## 1T-PtTe2, +2.25% [1-100]/[11-20] shear strain
r2SCAN meta-GGA results
⟨dNN⟩: 2.696 Å
shortest center-to-vertex distance in the Pt coordination polyhedron: 2.696 Å
maximum first-shell bond length around platinum: 2.717 Å

## SrPtO3 (Imma), (100) plane strained biaxially by +2%, remaining dimensions unchanged
r2SCAN meta-GGA results
remark: without LO-TO splitting
ω_max(Γ): 593 cm^-1

## Sn3Pb (Pm-3m)
LAK results
remark: doubtful
density of states N(E) averaged over approximately EF ± 0.4 eV: 0.486 states/eV per atom

## orthorhombic FeB4
r2SCAN meta-GGA results
θD^el: 1146 K

## ordered Ga0.5Al0.5N (P3m1)
TM results
volume per atom: 10.9 Å^3/atom

## monoclinic HfO2 (P21/c), under 2 GPa
HSE06 hybrid DFT results
theoretical direct band gap: 5.781 eV
experimental value: HfO2 (monoclinic, P21/c) at ambient pressure: smallest direct gap = 5.61 eV (powder, 300 K, diffuse reflectance)

## Rh10SnPb (C2/m)
mBEEF results
ΔHf: -0.06 eV/atom

## Hg3Al3Sb3SO2 (Cm)
HSEsol results
theoretical direct band gap: 0.944 eV
direction-averaged hole mass mh (harmonic mean): 0.284 m_0

## Nb10SnPb (C2/m), -0.75% [100] uniaxial strain
r2SCAN meta-GGA results
maximum first-shell bond length around niobium: 3.535 Å
average transverse strain: 0.264 %

## RhPt2Mg3 (P4/mmm)
rVV10 results
volume per atom: 15.9 Å^3/atom

## InGeAsS (P3m1)
rev-vdW-DF2 results
ΔHf: -0.29 eV/atom

## Mg3Te2S (Cc)
DFT (PBEsol) results
volume per atom: 29.3 Å^3/atom

## MgCdPd3Si (R3m), +1.6% uniaxial strain along [1-100]
MACE-MPA-0 (machine-learned potential) results
volume per atom: 16.6 Å^3/atom

## Sr2CrNbO6 (C2/m), +2% [010] uniaxial strain
HSE06 hybrid DFT results
remark: not the ground state
max. atomic spin moment ms: 2.554 Bohr magnetons
strain energy per atom: 3.990 meV per atom
uniaxial stress (tension positive): 5.250 GPa

## Ta2NbMn3Co3Ga3 (Imm2)
MACE-MPA-0 (machine-learned potential) results
incompressibility: 195 GPa

## ZrW2S5Se (Cm), under 6 GPa
GFN1-xTB (tight binding) results
remark: without LO-TO splitting
ω_max(Γ): 433 cm^-1

## Sc2TiAlC (P4/mmm)
MACE-MPA-0 (machine-learned potential) results
lowest optical phonon frequency at Γ (imaginary shown as negative): 139.3 cm^-1

## Sr2ZnO2Cl2 (I4/mmm)
DFT (PBEsol) results
volume per atom: 17.6 Å^3/atom

## Ca2Mg2Au4AlGa (C222)
HSE06 hybrid DFT results
remark: doubtful
density of states N(E) averaged over approximately EF ± 0.2 eV: 0.359 states/eV per atom

## Zr3V3SiAs2 (P-62m)
DFT (PBEsol) results
C13: 121.4 GPa
C33: 246.2 GPa
C44: 121.2 GPa
max. atomic spin moment ms: 0.882 Bohr magnetons
Poisson's ratio (Voigt–Reuss–Hill average): 0.268
aggregate compressional wave velocity VP: 6.423 km/s

## Rb2NbSeBr5 (I4mm)
PET-MAD-S 1.6 (machine-learned potential) results
incompressibility: 14 GPa

## Hf3ZrAl2 (P-3m1)
v2-sregTM results
density of states N(E) averaged over approximately EF ± 0.2 eV: 0.885 states/eV per atom

## Rb2SrOsO6 (Fm-3m)
r2SCAN meta-GGA results
lowest optical phonon frequency at Γ (imaginary shown as negative): 89.31 cm^-1

## In3BN3P (P3m1)
PBEsol+D3(BJ)-ATM results
lowest optical phonon frequency at Γ (imaginary shown as negative): 55.93 cm^-1

## L12 ZrRh3, (111)-plane biaxial strain: +2.4%
SCAN results
density of states N(E) averaged over approximately EF ± 0.2 eV: 0.850 states/eV per atom
average electron speed at the Fermi level: 4.447 10⁵ m/s
strain energy per atom: 24.86 meV per atom
average in-plane stress (σxx + σyy)/2 (tensile > 0): 10.57 GPa

## BaSrI3Cl (R3m)
SevenNet-l3i5 (machine-learned potential) results
maximum zone-centre phonon frequency ω_max of the modelled cell: 127.7 cm^-1

## NiAlGe (F-43m)
r2SCAN meta-GGA results
electron-phonon interaction constant lambda: 0.378
mean free path of electrons at 300 K: 12.95 nm

## Ba3SnTe4 (Pm-3m)
PET-OMAD-S (machine-learned potential) results
remark: doubtful: the cell and its end members may not have kept one structure
energy relative to the composition-weighted average of SnTe and BaTe in their Fm-3m forms: 52.85 meV per atom

## La2RuC (Immm)
optB88-vdW results
ΔHf: -0.21 eV/atom

## NaBe4Sb3 (R-3m)
r2SCAN meta-GGA results
density: 4.330 g/cm^3
⟨dNN⟩: 2.534 Å
cell parameter a: 4.097 Å
lattice constant c: 33.59 Å
avg. 1NN shell distance (Sb site): 2.535 Å

## ordered Mg0.5Cd0.5O (I-42d)
PET-OMAD-S (machine-learned potential) results
lowest optical phonon frequency at Γ (imaginary shown as negative): 94.63 cm^-1
orientation-averaged phonon thermal conductivity at 300 K: 13.64 W/(m·K)
κL perpendicular to c at 300 K: 13.81 W/(m·K)
lattice thermal conductivity parallel to c (300 K): 13.30 W/(m·K)
lattice thermal conductivity (κxx + κyy + κzz)/3 at 300 K with one isotope per element: 14.23 W/(m·K)

## Lu2NS (P63/mmc)
PET-OMat-S (machine-learned potential) results
polycrystalline shear modulus in the Voigt-Reuss-Hill approximation: 85.31 GPa
polycrystalline Young's modulus (Hill): 207.7 GPa
C11: 230.8 GPa
C12: 62.22 GPa
C13: 71.97 GPa
C33: 229.4 GPa